1. Pd$_{2}$Te in I4/mmm: r2SCAN meta-GGA Pd 4d PDOS at E$_{F}$ (states/eV/Pd atom) 0.33, Te 5s PDOS at E$_{F}$ (states/eV/Te atom) 0.074, Te 5p PDOS at E$_{F}$ (states/eV/Te atom) 0.52
2. Cr5Al in Cmmm: HSE06 hybrid DFT computed smallest valence-to-conduction band separation at the same k-point 0.29 eV
3. ZrPtH in P4/nmm: r2SCAN meta-GGA avg. Bader charge (Zr) 1.87 e, avg. Bader charge (Pt) -1.18 e, avg. Bader charge (H) -0.70 e
4. Au$_{2}$SnTe$_{3}$ in Imm2: r2SCAN+rVV10 L* 65, a* (CIELAB colour) 0.00, CIELAB b* -3, metric chroma C*$_{ab}$ 3
5. SrY$_{3}$Zn$_{4}$ in P4/mmm: r2SCAN meta-GGA (remark: metallic, and in good metals electrons carry most of the heat) Pugh ratio (K/G) 1.74, longitudinal wave speed c$_{L}$ 4.23 km s⁻¹, sound velocity v$_{T}$ (shear mode) 2.41 km s⁻¹, average sound velocity 2.68 km s⁻¹, T$_{Debye}$ 277 K, minimum lattice thermal conductivity 0.61 W/mK
6. La$_{2}$Cu$_{4}$Ga$_{3}$Sn in P-4m2: r2SCAN meta-GGA La 5d PDOS at E$_{F}$ (states/eV/La atom) 0.90, La 4f PDOS at E$_{F}$ (states/eV/La atom) 0.086, Cu 3d PDOS at E$_{F}$ (states/eV/Cu atom) 0.13, Ga 4s PDOS at E$_{F}$ (states/eV/Ga atom) 0.040, Ga 4p PDOS at E$_{F}$ (states/eV/Ga atom) 0.53, Sn 5s PDOS at E$_{F}$ (states/eV/Sn atom) 0.033
7. Hf$_{5}$TaN$_{6}$ in C2/m: r2SCAN meta-GGA V$_{zz}$(Ta) -2.01 ×10²¹ V/m², EFG asymmetry parameter η at the Ta site 0.26, magnitude of C$_{Q}$(Ta) 154 MHz, highest pure quadrupole resonance frequency of tantalum 32.8 MHz
8. Ba$_{2}$Ag$_{3}$Sn$_{5}$ in P-4m2: r2SCAN meta-GGA mean Bader atomic volume of barium 29.4 Å³, mean Bader atomic volume of silver 24.8 Å³, mean Bader atomic volume of tin 31.1 Å³
9. K$_{4}$La$_{3}$CeTe$_{8}$ in R-3m: r2SCAN+rVV10 Ce magnetic moment 1.04 μ_B
10. KHSi$_{2}$O$_{5}$ in Pnma: r2SCAN meta-GGA magnitude of C$_{Q}$(H) 0.027 MHz, highest pure quadrupole resonance frequency of hydrogen 0.023 MHz, V$_{zz}$(Si) -2.67 ×10²¹ V/m², EFG asymmetry parameter η at the Si site 0.04
11. Hf$_{3}$Ru$_{3}$SiP$_{2}$ in P-62m: r2SCAN meta-GGA unscreened Drude plasma energy 3.55 eV, lowest bare plasma energy over all polarisations 2.58 eV, lowest plasmon frequency 21.38 eV, opaque-surface solar absorptance α$_{sol}$ 48 %, visible light transmission (VLT) through a 10 nm film 18 %, hyperbolic bandwidth 0.00 eV
12. CrCoAs in P-62m: r2SCAN meta-GGA V$_{zz}$(Cr) -1.27 ×10²¹ V/m², EFG asymmetry parameter η at the Cr site 0.47, magnitude of C$_{Q}$(Cr) 4.60 MHz, highest pure quadrupole resonance frequency of chromium 2.38 MHz, V$_{zz}$(Co) -1.61 ×10²¹ V/m², EFG asymmetry parameter η at the Co site 0.46
13. BaFe2(P2O7)F2 in Pmmn: r2SCAN+U CBM effective mass 15.00 m_e
14. HfB in Cmcm: r2SCAN meta-GGA first-neighbor distance r(B–B) 1.91 angstrom, nearest-neighbour Hf–B distance 2.51 angstrom
15. Mn$_{2}$FeF$_{8}$ in I-42m: HSE06 hybrid DFT computed E$_{g}$ (one spin channel) 8.46 eV
16. gamma-InSe in R3m: r2SCAN+rVV10 dE_g/dP -24.7 meV/GPa, computed band gap volume deformation potential 0.63 eV, computed dE_g^dir/d ln V 0.63 eV, modulus of hydrostatic compression 25.5 GPa; vs measured: bulk modulus = 24 GPa (3-layer polytype, single crystal, single-crystal X-ray diffraction under pressure)
17. Pt$_{2}$CuIn in P4/mmm: r2SCAN meta-GGA heat of formation -0.43 eV per atom
18. TlEr2Cu3S5 in Cmcm: HSE06 hybrid DFT (remark: 4f levels left out) computed smallest valence-to-conduction band separation at the same k-point 2.61 eV, bandgap calculated with spin–orbit coupling (SOC) 2.21 eV, computed min. direct gap (incl. SOC) 2.59 eV
19. La$_{5}$Au$_{4}$Ga in P4/mmm: r2SCAN meta-GGA ratio of absorption cross-section to particle volume for a small sphere suspended in water at wavelengths of 400 to 700 nm 28 μm²/μm³, ratio of absorption cross-section to particle volume for a small sphere suspended in water at wavelengths of 700 to 1350 nm 5.8 μm²/μm³
20. TlSn$_{2}$VBr$_{8}$ in P-1: r2SCAN+U+rVV10 shifted to the HSE06 gap n(589 nm) at 39° from the a axis 2.24, refractive index (589 nm, 21° from c) 2.37, index of refraction at 589 nm along a principal axis tilted 30° from b 2.46
21. CaIrZnIn in Cmc2$_{1}$: r2SCAN meta-GGA reflectance (λ = 450 nm) 51 %, reflectance (λ = 550 nm) 58 %, reflectance (λ = 633 nm) 61 %, reflectance (λ = 650 nm) 61 %
22. V$_{2}$MnRu$_{3}$ in P4/mmm: r2SCAN meta-GGA atomic volume 13.6 Å³ per atom
23. Ni$_{5}$Zn in Cmmm: r2SCAN + SOC magnetocrystalline anisotropy constant 0.15 MJ/m³, magnetic anisotropy energy (MAE) 0.013 meV per magnetic atom, magnetic anisotropy field H$_{K}$ 0.78 T, dimensionless magnetic hardness (κ) 0.88, upper bound on (BH)_max 50 kJ/m³, magnetization due to electron spin 0.50 T
24. MnNi$_{6}$As in P4/mmm: r2SCAN meta-GGA ε$_{1}$ at 633 nm -5.7, imaginary permittivity ε″ at 633 nm 30
25. Ca$_{2}$Mn(AsO$_{4}$)$_{2}$·2H$_{2}$O in P2$_{1}$/c: r2SCAN+U V$_{zz}$(Ca) 2.04 ×10²¹ V/m², EFG asymmetry parameter η at the Ca site 0.77, magnitude of C$_{Q}$(Ca) 2.02 MHz, highest pure quadrupole resonance frequency of calcium 0.405 MHz, V$_{zz}$(Mn) 3.03 ×10²¹ V/m², EFG asymmetry parameter η at the Mn site 0.46
26. NaCd2ScF8 in Cmmm: HSE06 hybrid DFT computed smallest valence-to-conduction band separation at the same k-point 6.63 eV, bandgap calculated with spin–orbit coupling (SOC) 6.59 eV
27. Ba$_{2}$CeNbO$_{6}$ in C2/m: r2SCAN+U CBM effective mass 0.88 m_e
28. MoCoNi$_{6}$ in Amm2: r2SCAN meta-GGA avg. Bader charge (Mo) 0.74 e, avg. Bader charge (Co) 0.06 e, avg. Bader charge (Ni) -0.13 e
29. Ac$_{2}$RuO$_{6}$ in P2$_{1}$/c: r2SCAN meta-GGA avg. Bader charge (Ac) 2.34 e, avg. Bader charge (Ru) 2.18 e, avg. Bader charge (O) -1.14 e
30. eriochalcite (CuCl$_{2}$·2H$_{2}$O): r2SCAN+U+rVV10 avg. Bader charge (Cu) 1.20 e, avg. Bader charge (O) -1.23 e, avg. Bader charge (H) 0.63 e, avg. Bader charge (Cl) -0.64 e
31. MnRhPtIn in I-4m2: r2SCAN + SOC magnetocrystalline anisotropy constant 2.32 MJ/m³, magnetic anisotropy energy (MAE) 0.91 meV per magnetic atom
32. Ta$_{2}$W$_{3}$Mo$_{2}$ in C2/m: r2SCAN meta-GGA hyperbolic bandwidth 0.00 eV, interband ε$_{2}$ averaged over 800–2500 nm 37